Calculated properties

PBEsol run on rhombohedral RbIF2 (#166) finished: reciprocal of the direction-averaged inverse hole effective mass = 2.001 m_e
r²SCAN run on monoclinic CoMn3B4 (#6) (remark: doubtful: it includes the strain energy of another functional's geometry) finished: formation energy per atom = -0.38 eV/atom
EAM (force field) run on Fe3CoNi8 (Pmmm) (remark: without LO-TO splitting) finished: highest phonon wavenumber at q = 0 (without LO–TO splitting) = 311 1/cm
PBE+U run on triclinic V3As2O8 (#2) finished: highest spin moment of any atom = 2.670 Bohr magnetons
r²SCAN run on W2MoO9 (P-3m1), +3% uniaxial strain along [0001] finished: average volume per atom = 13.9 A^3/atom
PBEsol run on tetragonal HfSiC2 (#115) finished: lowest optical phonon frequency at Γ (imaginary shown as negative) = 211.4 1/cm
MACE-MPA-0 (machine-learned potential) run on rhombohedral Zn4MgO5 (#160) finished: Hill shear modulus = 43.23 GPa, VRH Young's modulus = 116.5 GPa, elastic stiffness c11 = 202.6 GPa, elastic stiffness c12 = 97.63 GPa, elastic stiffness c13 = 81.87 GPa, elastic stiffness c33 = 214.8 GPa
AM05 run on trigonal ScLaO3 (#164) finished: reciprocal of the direction-averaged inverse hole effective mass = 3.590 m_e
CHGNet 0.3.0+D3(BJ) (machine-learned potential) run on InS (C2/m), +2% biaxial strain in the (010) plane (remark: doubtful: it relaxed to a cell whose proportions differ from the given one's by over 8%) finished: average volume per atom = 23.7 A^3/atom; vs measured: unstrained InS (Pnnm): volume = 23.29 Å³/atom (diffraction)
r²SCAN run on hexagonal MoMnP2 (#187), at 3 gigapascals finished: average volume per atom = 13.6 A^3/atom
PBEsol run on orthorhombic Ni2CoMn (#25), -4.5% (001) biaxial strain, out-of-plane dimension fixed finished: N(E) within ~0.4 eV of E_F = 1.228 states/eV per atom, spin polarisation of the electronic states near the Fermi level = 31.66 %, highest spin moment of any atom = 2.558 Bohr magnetons, energy relative to the unstrained structure = 71.68 meV/atom, half-trace of the in-plane stress tensor (compression negative) = -27.76 GPa
PBEsol run on orthorhombic VAs (#62), with the lattice vectors of FeAs finished: mean nearest-neighbour (NN) spacing = 2.320 Å, mean bond length between the V site and its 6 nearest neighbours = 2.412 Å
HSE06 run on monoclinic NbTaO5 (#6), biaxially strained by -1.2% in the (001) plane finished: computed energy gap = 3.47 eV
PBE run on HfTiN2 (C2/m) finished: average volume per atom = 10.8 A^3/atom
PBEsol run on monoclinic Al2GaInO6 (#8), shear strain of +0.75% between the [001] and [010] directions finished: computed energy gap = 2.13 eV
RPBE run on monoclinic AlGa3N4 (#6), -3% (001) biaxial strain, out-of-plane dimension fixed finished: m_e* = 0.24 m_e